DFT results

[MACE-MPA-0 (a learned potential that was trained on PBE), at its own relaxed structure and not DFT's] L12 Pt3Y: formation enthalpy = -1.0 eV/atom; vs lab value: formation enthalpy -347.6 kJ/mol, or -0.9007 eV/atom (direct synthesis calorimetry)
[B3LYP] ZnY2BaO5 (space group Pnma): formation enthalpy = -3.1 eV/atom
[r2SCAN] pyrite-type SiAs2: formation enthalpy = 0.0 eV/atom; vs lab value: SiAs2 (Pbam): formation enthalpy -11.1 kJ/mol (298 K, direct synthesis drop calorimetry)
[PBE] AuCdCsS2 (space group Cmme): formation enthalpy = -0.7 eV/atom